DFT results

We ran revPBE on trigonal GaAl₂N₃ (No. 156) and found that its volume is 11 Å³ per atom.
We ran MACE-MPA-0 (machine-learned potential) on CuPt-ordered InGaAs₂ and found that its volume is 27 Å³ per atom.
We ran DFT (r2SCAN) on CdCN2 (R-3m) and found that its volume is 13 Å³ per atom. Experiment gives it a volume of 13.10 Å³/atom (diffraction).
We ran DFT (PBE) on orthorhombic CoFeB₂ (No. 38) and found that its volume is 8 Å³ per atom.
We ran PBE+U on orthorhombic CaPrV₂O₆ (No. 31) and found that its volume is 12 Å³ per atom.
When monoclinic Cu₅Pt₃Ni₂ (No. 10) is calculated with DFT (LDA), the volume is 12 Å³ per atom.
When tetragonal nickel selenide (No. 131) ([001] axis strained uniaxially by -3%) is calculated with DFT (r2SCAN), the volume is 18 Å³ per atom. Experimentally, unstrained NiSe (P63/mmc) has a volume of 15.51 Å³/atom (diffraction).
When monoclinic MgCd₂HgTe₄ (No. 6) ([010] axis strained uniaxially by -2.25%) is calculated with DFT (PBEsol), the volume is 34 Å³ per atom.
We ran BLYP on Pb2ZrTiO6 (P4/mmm) and found that its volume is 14 Å³ per atom.
When GeSi3 (P3m1) is calculated with DFT (PBE), the volume is 21 Å³ per atom.
When monoclinic Al₄B₃P₇ (No. 8) is calculated with DFT (PBE), the volume is 17 Å³ per atom.
When orthorhombic Hf₃SiO₈ (No. 71) (ε_biax = -0.75% in the (100) plane) is calculated with DFT (r2SCAN), the volume is 11 Å³ per atom.
We ran DFT (PBEsol) on vacancy-ordered double perovskite rubidium hexachlorostannate (No. 225) ([110] axis strained uniaxially by -3%) and found that its volume is 28 Å³ per atom. In experiments on unstrained Rb2SnCl6 (Fm-3m), the volume is 28.94 Å³/atom (diffraction).
We ran PET-OMAD-S (machine-learned potential) on InGaS3 (R3c) (+1.6% biaxial strain in the (0001) plane) and found that its volume is 20 Å³ per atom.
We ran MACE-MPA-0+D3(BJ) (machine-learned potential) on WS2 (P63/mmc) (+2.4% uniaxial strain along [11-20]) and found that its volume is 18 Å³ per atom. Measurements on unstrained WS2 (P63/mmc) find a volume of 17.68 Å³/atom (diffraction).
We ran r2SCAN+rVV10 on monoclinic Ge₂SSe (No. 6) (ε_biax = +1% in the (001) plane) and found that its volume is 23 Å³ per atom.